{"compound": "beta-La", "method": "MACE-MPA-0 (machine-learned potential)", "cell volume per atom [Å3/atom]": 36.8, "experimental value": "volume = 37.13 Å³/atom (diffraction)"}
{"compound": "YInScAlO6", "space_group": "R3", "method": "GGA-PBEsol", "cell volume per atom [Å3/atom]": 11.4}
{"compound": "1T-IrTe2", "method": "GGA-PBE", "cell volume per atom [Å3/atom]": 25.4, "experimental value": "IrTe2 (C2): volume = 23.77 Å³/atom (100 K, diffraction)"}
{"compound": "Li", "space_group": "Fm-3m", "method": "PET-OMat-S (machine-learned potential)", "cell volume per atom [Å3/atom]": 20.1, "experimental value": "volume = 21.35 Å³/atom (diffraction)"}